Computed values

We ran GGA-PBEsol on rhombohedral Ga5InB2P8 in R3m (+0.8% uniaxial deformation along [0001]) and found that its volume is 18.6 Å³/atom. We ran rVV10 on orthorhombic SbPOCl8 in Pnma (at a pressure of 1 GPa) and found that its volume is 24.4 Å³/atom. In the lab, SbPOCl8 (Pnma) at ambient pressure shows a volume of 26.86 Å³/atom (diffraction). We ran r²SCAN on C15 Cr2Ti (at a pressure of 8 GPa) and found that its volume is 12.7 Å³/atom. In the lab, Cr2Ti (P63/mmc) at ambient pressure shows a volume of 14.05 Å³/atom (diffraction). We ran PET-MAD-S 1.6 (machine-learned potential) on rock salt gallium(III) nitride in Fm-3m and found that its volume is 9.4 Å³/atom. As measured, GaN (P63mc) has a volume of 11.52 Å³/atom (diffraction). We ran MACE-MPA-0 (machine-learned potential) on orthorhombic AlFe5Ti6 in Immm (at a pressure of 8 GPa) and found that its volume is 12.8 Å³/atom. We ran GGA-PBEsol on tetragonal Fe4WTa5 in P4/mmm (at a pressure of 3 GPa) and found that its volume is 14.3 Å³/atom. When tetragonal NiTe (nickel(II) telluride) in I4/m is calculated with SevenNet-l3i5 (machine-learned potential), the volume is 19.8 Å³/atom. In the lab, NiTe (P63/mmc) shows a volume of 18.45 Å³/atom (diffraction). When tetragonal Ni2CaGeSi in P4/nmm is calculated with rVV10, the volume is 16.2 Å³/atom. We ran GGA-PBEsol on FeInSi2 in Cmcm and found that its volume is 14.6 Å³/atom. We ran GFN1-xTB (tight binding) on trigonal AlGaPAs in P3m1 and found that its volume is 22.3 Å³/atom. We ran r²SCAN on monoclinic Al7Co2Cu2 in C2/m and found that its volume is 13.3 Å³/atom. We ran PET-OMAD-S (machine-learned potential) on monoclinic Y4PAsSb2 in P2/m and found that its volume is 25.6 Å³/atom. When rhombohedral BiCuRb2Cs3Sb in R3m (at a pressure of 4 GPa) is calculated with CHGNet 0.3.0 (machine-learned potential), the volume is 34.5 Å³/atom. We ran MS-B86bl on cubic Pd7Ta in Fm-3m and found that its volume is 14.9 Å³/atom. We ran r²SCAN on triclinic Sn7BaP10 in P1 and found that its volume is 26.6 Å³/atom. When RbSmO2 in R-3m (+1.5% uniaxial strain along [0001]) is calculated with MACE-MPA-0 (machine-learned potential), the volume is 18.9 Å³/atom. Experimentally, unstrained RbSmO2 (R-3m) has a volume of 18.23 Å³/atom (diffraction).